DFT results

double perovskite Ba2NiMoO6 (at 4 GPa) was studied in DFT (PBE), where its maximum spin magnetic moment on a single atom equals 1.589 Bohr magnetons. In experiments on Ba2NiMoO6 (Fm-3m) at ambient pressure, the ordered moment is 2.04 μB (for Ni, neutron powder diffraction). Within EAM (force field), TaMo5 (P2/m) (+3% uniaxial strain along [010]) is found to have an energy difference ΔE with respect to the unstrained lattice of 12.92 meV atom⁻¹ and a tension-positive uniaxial stress of 8.715 GPa. orthorhombic IrWO5 (Amm2) (-0.8% biaxial strain in the (001) plane) was studied in MACE-MPA-0 (machine-learned potential), where its energy difference ΔE with respect to the unstrained lattice equals 2.559 meV atom⁻¹ and its average of the two in-plane principal stresses (tension taken as positive) equals -3.811 GPa. Within DFT (PBE), cubic NiSb3 (Im-3) (-1.5% biaxial strain in the (110) plane) is found to have an atomic volume of 24 Å^3/atom. trigonal SnNbS2Se2 (P3m1) was studied in PBE+D3(BJ), where its atomic volume equals 21 Å^3/atom. trigonal SnReS2Se2 (P3m1) was studied in PBE+D3(BJ), where its D(E) averaged from about 0.2 eV below to about 0.2 eV above E_F equals 0.464 states/eV per atom. Within DFT (PBE), orthorhombic CdInAlO4 (Imma) is found to have a longest O–X distance (X = first-shell neighbor) of 2.223 Å. Within DFT (PBE), Ge3Si5 (Cmm2) (at 6 GPa) is found to have a wavenumber of the lowest-lying optical phonon at the Brillouin zone centre (negative if imaginary) of 76.15 1/cm. LuNi2B2C (I4/mmm) (+1% biaxial strain in the (110) plane, other dimensions held) was studied in r2SCAN meta-GGA, where its D(E) averaged from about 0.2 eV below to about 0.2 eV above E_F equals 0.482 states/eV per atom, its energy difference ΔE with respect to the unstrained lattice equals 2.846 meV atom⁻¹ and its average of the two in-plane principal stresses (tension taken as positive) equals 4.692 GPa. Within DFT (PBEsol), ZrSi3O8 (P-4m2) (-3% biaxial strain in the (001) plane) is found to have a unit-cell edge length a of 5.313 Å, a lattice constant c of 8.328 Å, a volumetric mass density of 2.144 g/cm3, a mean NN distance of 1.638 Å, a minimum distance from O to its nearest neighbors of 1.610 Å and a longest O–X distance (X = first-shell neighbor) of 1.617 Å. orthorhombic Ag4Cr2O5 (Fddd) was studied in PBE+U, where its atomic volume equals 14 Å^3/atom. tetragonal TaNb3C2N2 (I4/mmm) was studied in vdW-DF-cx, where its D(E) averaged from about 0.2 eV below to about 0.2 eV above E_F equals 0.422 states/eV per atom. Within PET-OMat-S (machine-learned potential), PtZn3SiS2 (R-3m) is found to have an atomic volume of 18 Å^3/atom. Ga2B2N3Sb (Pmm2) was studied in rSCAN, where its D(E) averaged from about 0.2 eV below to about 0.2 eV above E_F equals 0.117 states/eV per atom. monoclinic PtWSe4 (P2/m) (at 4 GPa) was studied in DFT-LDA, where its computed band gap equals 0.0 eV. Co2CuAl2 (P3m1) was studied in DFT (PBE), where its computed band gap equals 0.0 eV.